Crystal; Symmetry; Case; Theory; Remark; Result; experiment
GeSi3C4; Amm2; on the lattice of SnSi3C4; revPBE+D3(BJ); -; computed direct band gap 1.551 eV; -
LuCo4Ni; P-6m2; -; DFT (PBE); -; formation enthalpy -0.16 eV atom⁻¹; -
MnP-type IrSi; -; under +6.75% shear between [100] and [010]; DFT (PBE); -; "mean nearest-neighbor separation 2.397 Å; distance from iridium to the closest atom in its first coordination shell 2.397 Å; first-shell Ir bond distance (max.) 2.693 Å"; -
Pd2PSb2I; P2_1; -; DFT (r2SCAN); -; "density 7.559 g/cm³; mean nearest-neighbor separation 2.603 Å; a-axis length 6.435 Å; length of lattice vector b 6.443 Å; c 6.542 Å; conventional unit cell angle β 95.85 °"; -
NbTaC2; R-3m; -; LDA (VWN); -; computed band-gap energy 0.00 eV; -
rock-salt GaSb; -; -; PET-MAD-S 1.6 (machine-learned potential); -; relative total energy (Pm-3m phase taken as zero) -212.7 meV per atom; -
TiO2; P42/nmc; -; SevenNet-0 (machine-learned potential); -; volume 10.1 Å^3/atom; TiO2 (P42/mnm): volume 10.39 Å³/atom (diffraction)
Pb2TiSnO6; Pmm2; -; SevenNet-l3i5 (machine-learned potential); without LO-TO splitting; ω_max(Γ) 669 cm^-1; -
La2Au4AgIn; R-3m; -; MACE-MPA-0 (machine-learned potential); doubtful: it relaxed to a cell whose proportions differ from the given one's by over 8%; bulk modulus B_0 66 GPa; -
27R-SiC; -; +2% (0001) biaxial strain; GFN1-xTB (tight binding); -; volume 11.7 Å^3/atom; unstrained SiC (27-layer polytype, R3m): volume 10.34 Å³/atom (diffraction)
ordered MoS1.25Se0.75; Pm; -1.6% (001) biaxial strain; PBE+D3(BJ); -; computed band-gap energy 0.76 eV; -
In2AlGaO6; R3; -1% biaxial strain in the (0001) plane; DFT (PBEsol); -; (0001) out-of-plane strain 0.830 %; -
BaFe2OS2; Pmmn; -; DFT (PBEsol); -; formation enthalpy -1.19 eV atom⁻¹; -
4H-CdTe; -; -; revPBE+D3; -; electron effective mass 0.07 mₑ; CdTe (F-43m): electron mass 0.11 m_e (298 K)
Pb2ZrSnO6; I4/m; -; HSE06@PBE; -; computed band-gap energy 3.36 eV; -
GeSiN2O; Cm; +2.4% uniaxial deformation along [001]; GLLB-SC; -; computed band-gap energy 5.67 eV; -
Ge2MoCrTe6; -; sheet, +1% biaxial strain in its plane; DFT (PBEsol); -; magnetic moment per atom 0.58 Bohr magnetons per atom; -
CoAsO3; R3c; +2% (0001) biaxial strain; MACE-MPA-0 (machine-learned potential); doubtful: it relaxed to a cell whose proportions differ from the given one's by over 8%; "strain energy 6.425 meV per atom; direction-averaged in-plane stress σ_ip (positive for tension) 3.691 GPa"; -
Rb2Ni3S4; Fmmm; uniaxial [010] strain of -2.25%, laterally clamped; DFT (PBEsol); doubtful; directional harmonic mean hole mass ⟨1/m_h*⟩⁻¹ 1.897 mₑ; -
AsTaTe4; Cmmm; at 0.5 GPa; DFT (r2SCAN); -; computed band-gap energy 0.00 eV; -
Pd2NBr; P42; -; optB88-vdW; doubtful: it includes the strain energy of another functional's geometry; formation enthalpy 0.31 eV atom⁻¹; -
breithauptite (NiSb); -; relaxed from P63/mmc; DFT (PBEsol); -; computed band-gap energy 0.00 eV; -
TaNbV2O10; Amm2; -; SevenNet-l3i5+D3(BJ) (machine-learned potential); -; volume 16.0 Å^3/atom; -
rock-salt LaP; Fm-3m; -2.4% biaxial strain in the (001) plane; RPBE; -; "strain energy 19.37 meV per atom; direction-averaged in-plane stress σ_ip (positive for tension) -4.769 GPa"; -